DFT results

ScHfZn2 (P4/mmm) by r2SCAN → number of 3d electrons per scandium atom in filled states 2.2, E$_{F}$-referenced center of mass of the occupied Sc 3d partial DOS -1.58 eV, number of 5d electrons per hafnium atom in filled states 3.6, E$_{F}$-referenced center of mass of the occupied Hf 5d partial DOS -1.82 eV, number of 3d electrons per zinc atom in filled states 9.9, E$_{F}$-referenced center of mass of the occupied Zn 3d partial DOS -7.25 eV
CdGe(PO$_{4}$)$_{2}$ (C2/m, #12) by r2SCAN → average electron effective mass 0.43 m₀
Ba$_{5}$Zr$_{2}$N$_{6}$ (P$\bar{1}$, #2) by r2SCAN shifted to the HSE06 gap → calculated absorption threshold measured from the band-gap energy 0.29 eV, direct absorption onset at α = 10 μm⁻¹ 3.09 eV, optical absorption coefficient for vertical transitions at a wavelength of 589 nm 0.00 per μm, η$_{max}$ of an ideal 0.5 μm thick solar cell (direct transitions only) 8.7 %
TiFePd$_{4}$ (Cmmm, #65) by r2SCAN → bulk modulus K 172 GPa
Hf2Ir (Fd-3m) by r2SCAN → partial DOS of Hf 5d states at E$_{F}$ per eV and Hf atom 0.84, partial DOS of Ir 5d states at E$_{F}$ per eV and Ir atom 0.38
LaRu2 (P63/mmc) by r2SCAN → mean atomic volume 18.8 Å3/atom; vs expt.: LaRu2 (Fd-3m): volume 19.49 Å³/atom (diffraction)
KUSbO$_{6}$ (Ima2, #46) by r2SCAN shifted to the HSE06 gap → direct absorption onset at α = 1 μm⁻¹ 4.01 eV, calculated absorption threshold measured from the band-gap energy 0.62 eV, direct absorption onset at α = 10 μm⁻¹ 4.17 eV, optical absorption coefficient for vertical transitions at a wavelength of 589 nm 0.00 per μm, η$_{max}$ of an ideal 0.5 μm thick solar cell (direct transitions only) 0.1 %
Sc$_{4}$Pd$_{3}$Ag (P4/mmm, #123) by r2SCAN → ⟨ε$_{2}$^inter⟩ (800–2500 nm) 9.6
Pd2AuTe3 (P-3m1) by r2SCAN → product of resistivity and electron mean free path along the least favourable axis 37.5 ×10⁻¹⁶ Ω m²
PbCo2V2O8 (I41cd) by r2SCAN+U shifted to the HSE06 gap → refractive index n (λ → ∞) 2.25, high-frequency dielectric constant ε$_{∞}$ 5.04, index of refraction n for 589 nm light 2.34, Δn(λ → ∞) 0.035, Δn(589 nm) 0.035, Abbe number 17
Hf$_{2}$Nb$_{2}$Ru (I4/mmm, #139) by r2SCAN → partial DOS of Hf 5d states at E$_{F}$ per eV and Hf atom 0.78, partial DOS of Nb 4d states at E$_{F}$ per eV and Nb atom 1.11, partial DOS of Ru 4d states at E$_{F}$ per eV and Ru atom 0.36
PbSn(AsO$_{4}$)$_{2}$ (C2/m, #12) by r2SCAN → mean Bader charge on lead atoms 1.57 e, mean Bader charge on tin atoms 2.68 e, mean Bader charge on arsenic atoms 2.84 e, mean Bader charge on oxygen atoms -1.24 e
AcCuZnP$_{2}$ (P3m1, #156) by r2SCAN → n-type DOS effective mass 0.97 m₀, 300 K effective density of conduction-band states N$_{C}$ 2.4e+19 per cm³, energy difference between the first and second conduction bands 1.57 eV, m$_{h}$* 0.39 m₀, density of states effective mass of holes 0.80 m₀, valence band effective density of states N$_{v}$ at 300 K 1.8e+19 per cm³
YOS (Cmce, #64) by r2SCAN → mean Bader charge on yttrium atoms 2.17 e, mean Bader charge on oxygen atoms -1.43 e, mean Bader charge on sulfur atoms -0.74 e
RuIrGa$_{2}$ (Fm$\bar{3}$m, #225) by r2SCAN → interband ε$_{2}$ at 0.5 eV 25, interband ε$_{2}$ at 0.75 eV 9.5, interband ε$_{2}$ at 1 eV 4.5, interband ε$_{2}$ at 1.25 eV 3.3, interband ε$_{2}$ at 1.5 eV 4.0, interband ε$_{2}$ at 2 eV 9.3
La$_{5}$Rh$_{3}$In$_{2}$ (I2$_{1}$3, #199) by r2SCAN → average Bader volume per La atom 25.1 Å^3, average Bader volume per Rh atom 28.2 Å^3, average Bader volume per In atom 28.1 Å^3
Cs3CrO4 (C2) by r2SCAN+U → average Bader volume per Cs atom 35.8 Å^3, average Bader volume per Cr atom 7.9 Å^3, average Bader volume per O atom 18.5 Å^3
SmRh6Ge4 (P-6m2) by r2SCAN → 400–700 nm absorption cross section per volume of a sphere in water in the small-particle limit 14 μm²/μm³, 700–1350 nm absorption cross section per volume of a sphere in water in the small-particle limit 4.4 μm²/μm³
ThIrGa (P$\bar{6}$2m, #189) by r2SCAN → product of resistivity and electron mean free path along the least favourable axis 23.0 ×10⁻¹⁶ Ω m²
Rb3Mn2I2Br5 (I4/mmm) by r2SCAN+U+rVV10 → n-type DOS effective mass 0.48 m₀, 300 K effective density of conduction-band states N$_{C}$ 8.4e+18 per cm³, E(next same-spin CB) − E(lowest CB) 0.11 eV, m$_{h}$* 2.6 m₀, density of states effective mass of holes 3.8 m₀, valence band effective density of states N$_{v}$ at 300 K 1.8e+20 per cm³
C$_{7}$H$_{5}$CuN$_{6}$S (P2$_{1}$/c, #14) by r2SCAN+rVV10 → bulk modulus K 23 GPa
LaOsGeSi (P2$_{1}$/m, #11) by r2SCAN → interband ε$_{2}$ at 0.5 eV 26, interband ε$_{2}$ at 0.75 eV 22, interband ε$_{2}$ at 1 eV 17, interband ε$_{2}$ at 1.25 eV 18, interband ε$_{2}$ at 1.5 eV 17, interband ε$_{2}$ at 2 eV 14
SrCaPd2Ga2 (P-3m1) by r2SCAN → formation enthalpy -0.70 eV per atom
VMoO$_{2}$ (Pc, #7) by r2SCAN+U → bandgap pressure coefficient α$_{P}$ -13.8 meV/GPa, calculated band-gap deformation potential dE_g/d ln V 1.98 eV, calculated V(∂E$_{g}$^dir/∂V) 2.42 eV, volume dependence of the magnetic moment, ∂ln m/∂ln V 0.61, bulk modulus B 144 GPa